First-principles data

Sc3InO6 (space group Ia-3) | HSE06 hybrid DFT | volume 12.2 Å³/atom
Y2Ti2Ge2N (space group I4/mmm) | r2SCAN meta-GGA | volume 18.2 Å³/atom
CsHf6Te2Se2 (space group P4mm) | r2SCAN+rVV10 | volume 27.4 Å³/atom
HgSc2HfS6 (space group C2/m) | HSEsol | volume 24.5 Å³/atom
PbTeO4 (space group C2/c) | r2SCAN+rVV10 | volume 13.2 Å³/atom
NiSe (space group R3m) | r2SCAN meta-GGA | volume 16.1 Å³/atom; vs measured: NiSe (P63/mmc): volume 15.51 Å³/atom (diffraction)
Zr4Pb3C3 (space group R-3m) | r2SCAN meta-GGA | volume 19.1 Å³/atom
LiMn11Ge11O33(CO3) (space group P1) | HSE06 hybrid DFT | volume 11.9 Å³/atom
Ru2B (space group P-3m1) | r2SCAN meta-GGA | volume 11.5 Å³/atom
Ti8C7 (space group P-3m1) | r2SCAN meta-GGA | volume 10.8 Å³/atom
Fe13Cu2Si4 (space group Cmmm) | r2SCAN meta-GGA | volume 11.3 Å³/atom
Mg4RuBr4Cl6 (space group C2/m) | r2SCAN+rVV10 | volume 23.1 Å³/atom